Computed values

compound  space group  system  expt.  theory  remark  average volume per atom [A^3/atom]
trigonal Ta$_{2}$NbCo$_{9}$  P$\bar{3}$m1  under 7.5 GPa  -  SevenNet-0 (machine-learned potential)  -  11.7
orthorhombic Ta$_{3}$NbO$_{10}$  Amm2  -  -  PBEsol  -  17.3
monoclinic In$_{3}$GaP$_{4}$  Cm  (001) biaxial strain, ε = -0.75%  -  PET-OMat-S (machine-learned potential)  -  24.8
tetragonal K$_{2}$Zn$_{6}$O$_{7}$  P4$_{2}$/mnm  (001) biaxial strain, ε = -2.4%  unstrained K2Zn6O7 (P42nm): volume 13.20 Å³/atom (diffraction)  r²SCAN  -  12.7
tetragonal Ti$_{4}$Co$_{5}$Ni  P4/mmm  +1.6% [100] uniaxial strain  -  PET-OMat-S (machine-learned potential)  -  12.7
rhombohedral In$_{5}$Sb$_{4}$As  R3m  -  -  LDA  -  32.4
monoclinic Ta$_{3}$VO$_{10}$  Pm  (001) biaxial strain, ε = +0.8%  -  PBEsol  doubtful: the cells may differ in a second way, such as a distortion that only some of them made, so their differences needn't come from the stated change  13.5
SiO2  Ibam  at 8 GPa  SiO2 (P3221) at ambient pressure: volume 12.56 Å³/atom (diffraction)  PBE+D3(BJ)  -  10.5
cubic perovskite FeBiO$_{3}$  -  -  FeBiO3 (R3c): volume 12.47 Å³/atom (295 K, diffraction)  PBE  -  11.6
HfTiSi2  Cmmm  -  -  PBE  -  16.3
tetragonal TiMoRu$_{3}$Co$_{3}$  P4mm  -  -  MACE-MPA-0 (machine-learned potential)  -  13.1
trigonal W$_{2}$Se$_{3}$Te  P3m1  P3m1 ordering, 24% unlike pairs  -  PBE+D3(BJ)  -  20.9
Fe2Co6NiSi3  I4/mmm  -1% uniaxial strain along [100]  -  PBEsol  -  10.5
RbPb2PBr2  P-6m2  -2% biaxial strain in the (0001) plane  -  r²SCAN  -  31.8
WMoTeSe3  P1  -1% uniaxial strain along [001]  -  rVV10  doubtful: it relaxed to a cell whose proportions differ from the given one's by over 8%  22.6
orthorhombic HfTi$_{3}$Si$_{4}$  Pmmm  (001) biaxial strain, ε = +3%  -  PBEsol  -  15.3